{"compound": "monoclinic sodium copper fluoride (Na2CuF4)", "space_group": "P21/c", "method": "PBE", "remark": "doubtful", "harmonic mean of the directional hole effective masses [m0]": 7.781}
{"compound": "breithauptite (nickel antimonide)", "space_group": "P63/mmc", "system": "+2% uniaxial strain along [0001]", "method": "r2SCAN", "remark": "without LO-TO splitting", "maximum zone-center phonon frequency (no LO-TO splitting) [cm⁻¹]": 235}
{"compound": "monoclinic hafnium zirconium oxide (HfZr2O6)", "space_group": "C2", "method": "HSE06@PBE", "calculated min. direct gap [eV]": 6.160}
{"compound": "Y3Sc4N7", "space_group": "Cm", "system": "-1% biaxial strain in the (001) plane", "method": "SevenNet-l3i5 (machine-learned potential)", "elastic strain energy [meV/atom]": 3.137, "direction-averaged in-plane stress σ_ip (positive for tension) [GPa]": -3.911}
{"compound": "trigonal In5AlP4As2", "space_group": "P3m1", "system": "-3% biaxial strain in the (0001) plane", "method": "AM05", "calculated min. direct gap [eV]": 0.377}
{"compound": "orthorhombic zirconium titanate", "space_group": "Pmc21", "method": "TPSS", "calculated min. direct gap [eV]": 3.214, "lab value": "ZrTiO4 (alloy, Pbcn): band gap = 3.65 eV (diffuse reflectance at room temperature)"}
{"compound": "monoclinic GaAl3B2P6", "space_group": "Cm", "system": "-3% biaxial strain in the (100) plane", "method": "PET-MAD-S 1.6 (machine-learned potential)", "cell volume per atom [Å3/atom]": 17}
{"compound": "rhombohedral Nb2CO", "space_group": "R-3m", "method": "SevenNet-l3i5 (machine-learned potential)", "G_VRH [GPa]": 29.10, "Young's modulus E in the Hill approximation [GPa]": 82.11, "elastic stiffness c11 [GPa]": 249.6, "elastic stiffness c12 [GPa]": 114.2, "elastic stiffness c13 [GPa]": 98.04, "elastic stiffness c33 [GPa]": 261.7}
{"compound": "fcc copper", "system": "at 6 GPa", "method": "GFN1-xTB (tight binding)", "cell volume per atom [Å3/atom]": 13, "lab value": "Cu (Fm-3m) at ambient pressure: volume = 11.81 Å³/atom (diffraction)"}
{"compound": "rhombohedral indium aluminum nitride (InAlN2)", "space_group": "R-3m", "system": "+0.5% biaxial strain in the (0001) plane", "method": "CHGNet 0.3.0+D3(BJ) (machine-learned potential)", "cell volume per atom [Å3/atom]": 11}
{"compound": "monoclinic lithium vanadium oxide (LiV2O4)", "space_group": "P21/m", "system": "-1.5% uniaxial strain along [001]", "method": "PBEsol", "net spin moment [μ_B/atom]": 0.4}
{"compound": "PdNiSi2", "space_group": "P21", "system": "-2.25% uniaxial strain along [001], other dimensions held", "method": "PBEsol", "electronic DOS in a window of about ±0.2 eV centered on the Fermi energy [states/eV per atom]": 0.304, "elastic strain energy [meV/atom]": 4.316}
{"compound": "orthorhombic Ni-In-Bi compound Ni2InBi", "space_group": "Pmn21", "system": "+3.6% uniaxial strain along [010]", "method": "PBEsol", "lattice constant a [Å]": 3.931, "unit cell dimension b [Å]": 6.667, "c-axis lattice parameter [Å]": 5.225, "density [g/cm3]": 10.70, "mean nearest-neighbour distance [Å]": 2.578, "minimum distance from Ni to its nearest neighbors [Å]": 2.481}
{"compound": "monoclinic HZO", "space_group": "C2/m", "system": "on the lattice of HfTiO4", "method": "HSEsol", "calculated min. direct gap [eV]": 6.122}
{"compound": "orthorhombic tantalum niobium vanadium oxide (TaNbV2O10)", "space_group": "Amm2", "system": "+1% biaxial strain in the (001) plane", "method": "PW91", "cell volume per atom [Å3/atom]": 16}
{"compound": "tetragonal aluminum gallium phosphide (Al3GaP4)", "space_group": "I422", "system": "at 3 GPa", "method": "PET-OMat-S (machine-learned potential)", "cell volume per atom [Å3/atom]": 16}
{"compound": "CoFe", "space_group": "Amm2", "system": "+2.4% biaxial strain in the (100) plane, other dimensions held", "method": "PBEsol", "net spin moment [μ_B/atom]": 2.2, "lab value": "unstrained CoFe (ordered CsCl type, Pm-3m): saturation moment per atom = 2.5 μB (298 K, atomically ordered, approximate value)"}
{"compound": "rhombohedral barium lead sulfide (BaPbS2)", "space_group": "R-3m", "method": "PBEsol", "cell volume per atom [Å3/atom]": 29}
{"compound": "HfTaC2", "space_group": "P4/mmm", "system": "at 5 GPa", "method": "PBE", "cell volume per atom [Å3/atom]": 12}
{"compound": "alpha-lithium aluminum oxide", "space_group": "R-3m", "system": "-0.5% uniaxial strain along [0001]", "method": "GW (G₀W₀@PBE)", "calculated min. direct gap [eV]": 9.412}
{"compound": "Sr3BAsO3", "space_group": "P63/mmc", "method": "PBE", "elastic stiffness c33 [GPa]": 74.91, "elastic stiffness c44 [GPa]": 30.71}
{"compound": "tetragonal barium oxide", "space_group": "P4/nmm", "system": "on the lattice of PbO", "method": "PBEsol", "harmonic mean of the directional hole effective masses [m0]": 1.495}
{"compound": "monoclinic Hf2Sn2S7Se", "space_group": "Cm", "system": "+1% uniaxial strain along [001]", "method": "HSE06", "calculated band gap [eV]": 0.9}
{"compound": "cubic SrVO3", "space_group": "Pm-3m", "system": "spins alternating (111) planes", "method": "PBEsol", "remark": "doubtful", "max. atomic spin moment m_s [Bohr magnetons]": 0.002}